Crystal, Symmetry, Functional, Remark, Result, experimental value
CdIn2Te3Se, P1, r2SCAN+rVV10, -, shortest In–Se distance 2.62 Å; shortest Cd–Se distance 2.67 Å; shortest In–Te distance 2.79 Å, -
Mg2Pd3Pt intermetallic, Cmmm, r²SCAN, -, reflectivity for light of wavelength 450 nm 57 %; reflectivity for light of wavelength 550 nm 61 %; reflectivity for light of wavelength 633 nm 61 %; reflectivity for light of wavelength 650 nm 61 %, -
Ca8PdIn2 intermetallic, C2/m, r²SCAN, -, interband imaginary permittivity ε″ at 0.5 eV 45; interband imaginary permittivity ε″ at 0.75 eV 36; interband imaginary permittivity ε″ at 1 eV 35; interband imaginary permittivity ε″ at 1.25 eV 25; interband imaginary permittivity ε″ at 1.5 eV 19; interband imaginary permittivity ε″ at 2 eV 11, -
Mg5Ag4Au intermetallic, P4/mmm, r²SCAN, -, DOS at EF with SOC 0.27 per eV per atom, -
C16H12Br2CuN2O2, P-1, r2SCAN+rVV10, -, volume 10.6 Å³/atom, -
C10H16Cl3N5Os, C2/c, HSE, -, computed min. direct gap 3.29 eV; computed band gap with SOC 3.19 eV; computed minimum direct band gap with spin-orbit coupling 3.19 eV, -
Ti2Nb5Mo4 intermetallic, C2/m, r²SCAN, "metallic, and in good metals electrons carry most of the heat", ratio of bulk modulus to shear modulus 5.34; P-wave velocity VP 5.21 km s⁻¹; transverse speed of sound 2.02 km s⁻¹; Debye velocity 2.29 km s⁻¹; θ_Debye 266 K; minimal lattice thermal conductivity (k_min) 0.78 W/m-K, -
MnCoRh4Ga2 intermetallic, P4/mmm, r²SCAN, -, reflectivity for light of wavelength 450 nm 53 %; reflectivity for light of wavelength 550 nm 54 %; reflectivity for light of wavelength 633 nm 55 %; reflectivity for light of wavelength 650 nm 55 %, -
C8H2Cl2O4Zn, P2_1/c, r2SCAN+rVV10 shifted to the HSE06 gap, -, 589 nm refractive index for polarization 8° off the c-axis 1.61; b-axis refractive index at 589 nm 1.93; refractive index at 589 nm for light polarized almost perpendicular to the bc plane 2.05, -
MgMnHfS4 (magnesium manganese hafnium sulfide), Imma, r²SCAN, -, elastic modulus c11 103 GPa; elastic modulus c12 38.5 GPa; elastic modulus c13 61.7 GPa; elastic modulus c22 137 GPa; elastic modulus c23 58.4 GPa; elastic modulus c33 89.2 GPa, -
Sc6Ni16Al7 intermetallic, Fm-3m, r²SCAN, -, ΔEf -0.60 eV per atom, -
ZrS3 (zirconium sulfide), P2_1/m, HSE, -, computed min. direct gap 2.06 eV; computed band gap with SOC 1.97 eV, "smallest direct gap 2.57 eV (ZrSe3 type, single crystal, E perpendicular to b, optical absorption), band gap 2.0 eV (roughly, at an unstated temperature)"
YF3, P63/mmc, r²SCAN, -, formation energy relative to the convex hull 67 meV/atom; cohesive energy Ec 6.11 eV per atom; mass per unit volume 5.25 g/cm³, "YF3 (Pnma): cohesive energy 6.14 eV per atom (heats of formation); YF3 (orthorhombic, Pnma): density 5 g/cm³"
CdC4O4·2H2O, P2_1/c, r2SCAN+rVV10, -, formation energy relative to the convex hull 207 meV/atom; cohesive energy Ec 4.78 eV per atom; mass per unit volume 2.95 g/cm³, -
La2Rh3Sn intermetallic, R-3m, r²SCAN, -, reflectivity for light of wavelength 450 nm 50 %; reflectivity for light of wavelength 550 nm 50 %; reflectivity for light of wavelength 633 nm 55 %; reflectivity for light of wavelength 650 nm 56 %, -
Ti3W, Cmcm, r²SCAN, -, position of the reflectivity dip 500 nm; reflectivity at the bottom of the spectral dip 45 %, -